* disodium hexafluorotitanate (Na2TiF6) (P-31m, no. 162): G0W0+BSE exciton binding energy (lowest direct state) 3.865 eV, photon energy of the first optically allowed exciton resonance 7.245 eV, n_BSE(589 nm) 1.464; vs experiment: Na2TiF6 (P321): refractive index = 1.419 (at 589 nm, middle principal value)
* Pd10CdIn (C2/m, no. 12): OFR2 (remark: doubtful) electronic DOS in a window of about ±0.4 eV centered on the Fermi energy 0.920 states/eV per atom
* Pt3Si2 (Cmcm): r2SCAN-L electronic DOS in a window of about ±0.4 eV centered on the Fermi energy 0.325 states/eV per atom
* Mg3Y3ZnSi2 (P-62m, no. 189): rSCAN (remark: doubtful: it includes the strain energy of another functional's geometry) formation enthalpy -0.6 eV per atom
* Hf2ZrSnSe8 (P3m1): MACE-MPA-0 (machine-learned potential) (remark: doubtful: it includes the strain energy of another functional's geometry) formation enthalpy -1.1 eV per atom
* Sc3In3AlN7 (R3m, no. 160): r2SCAN meta-GGA average volume per atom 11 Å³/atom
* MgMn3STe3 (C2, no. 5): DFT-LDA average volume per atom 25 Å³/atom
* SnNb2O6 (C2/c), -4.5% biaxial strain in the (001) plane: r2SCAN+D3(BJ)-ATM ε∞ (isotropic average) 6.467, isotropically averaged refractive index n(λ → ∞) 2.543
* BeZn2CdSeTe3 (Pm, no. 6), at 2 GPa: HLE16 calculated lowest direct band-gap energy E_dir 1.963 eV
* PbHfO3 (R3m), -2.25% biaxial strain in the (0001) plane, other dimensions held: N12-SX calculated lowest direct band-gap energy E_dir 4.249 eV; vs experiment: unstrained PbHfO3 (perovskite, Pbam): band gap = 3.4 eV (optical measurement)
* GaAlSeS (P3m1), -3% biaxial strain in the (0001) plane: r2SCAN+D3(BJ) out-of-plane strain normal to (0001) 1.842 %
* B2NP (P-4m2, no. 115), +2.4% biaxial strain parallel to (001), zero out-of-plane strain: GFN1-xTB (tight binding) electron effective mass 0.99 m0